DFT results

Calculations on rhombohedral RuCoSi4 (space group R-3m, #166) with SCAN yield an average DOS within approximately ±0.2 eV of the Fermi level of 0.325 states/eV per atom.
With PW91, we obtain for tetragonal FeCo3 (space group P4/mmm, #123) (-1% biaxial strain in the (100) plane) an average DOS within approximately ±0.2 eV of the Fermi level of 1.067 states/eV per atom, a mean magnitude of the group velocity on the Fermi surface of 3.109 10⁵ m/s, a spin polarization P close to the Fermi level of -65.77 % and a maximum site-projected spin moment of 2.579 μ_B.
With r2SCAN, we obtain for BiSb (space group Pm-3m) (remark: doubtful) an average DOS within approximately ±0.2 eV of the Fermi level of 0.593 states/eV per atom.
With rev-vdW-DF2, we obtain for monoclinic PtReSe4 (space group P2/m, #10) an average DOS within approximately ±0.2 eV of the Fermi level of 0.593 states/eV per atom.
Calculations on face-centered cubic cobalt with r2SCAN yield an average DOS within approximately ±0.2 eV of the Fermi level of 0.645 states/eV per atom, a mean magnitude of the group velocity on the Fermi surface of 5.398 10⁵ m/s, a spin polarization P close to the Fermi level of -60.69 % and a maximum site-projected spin moment of 1.875 μ_B. Experimentally, Co (cubic close-packed (fcc), nanocrystalline, Fm-3m) has an ordered moment of 1.8 μB (film, 21.6 nm, for Co, 300 K, SQUID magnetometry).
With PBE, we obtain for Hf4CN3 (space group Cmmm) an average DOS within approximately ±0.2 eV of the Fermi level of 0.241 states/eV per atom.
With LDA, we obtain for TiNi2In (space group Fm-3m) (+0.75% biaxial strain in the (001) plane) an average DOS within approximately ±0.2 eV of the Fermi level of 0.842 states/eV per atom, a mean magnitude of the group velocity on the Fermi surface of 2.809 10⁵ m/s, an E_strain of 0.638 meV/atom and an average in-plane stress (σxx + σyy)/2 (tensile > 0) of 1.077 GPa.
With LAK, we obtain for Cu3Au-type SnNi3 (remark: doubtful) an average DOS within approximately ±0.2 eV of the Fermi level of 0.537 states/eV per atom.
Calculations on K2VNbS6 (space group P4/m) (at 6 GPa) with PBEsol yield an average DOS within approximately ±0.2 eV of the Fermi level of 0.393 states/eV per atom.
Calculations on monoclinic AgInSn (space group Cm, #8) (+1% biaxial strain in the (010) plane) with RPBE yield an average DOS within approximately ±0.2 eV of the Fermi level of 0.442 states/eV per atom.
Calculations on cubic MgLi2Sn (space group Fm-3m, #225) with LAK yield an average DOS within approximately ±0.2 eV of the Fermi level of 0.210 states/eV per atom and a mean magnitude of the group velocity on the Fermi surface of 8.758 10⁵ m/s.
With LDA, we obtain for alpha-titanium an average DOS within approximately ±0.2 eV of the Fermi level of 1.056 states/eV per atom.
With PBE, we obtain for hexagonal TaGaP (space group P-62m, #189) (+0.5% uniaxial strain along [0001]) an average DOS within approximately ±0.2 eV of the Fermi level of 0.469 states/eV per atom, an E_strain of 0.138 meV/atom and a uniaxial stress (tension positive) of 0.549 GPa.
Calculations on hexagonal Mn2IrCoGe2 (space group P-6m2, #187) with LDA yield an average DOS within approximately ±0.2 eV of the Fermi level of 0.755 states/eV per atom, a spin polarization P close to the Fermi level of -4.60 % and a maximum site-projected spin moment of 2.449 μ_B.
With RPBE+D3, we obtain for cubic InSe (indium monoselenide) (space group F-43m, #216) an average DOS within approximately ±0.2 eV of the Fermi level of 0.592 states/eV per atom, a mean magnitude of the group velocity on the Fermi surface of 4.787 10⁵ m/s and a relative energy E_rel (reference: R3m structure) of 259.7 meV/atom.
Calculations on MnFe3Pt2Co2 (space group Pmmm) with r2SCAN+rVV10 yield an average DOS within approximately ±0.2 eV of the Fermi level of 0.592 states/eV per atom, a spin polarization P close to the Fermi level of -56.50 % and a maximum site-projected spin moment of 3.800 μ_B.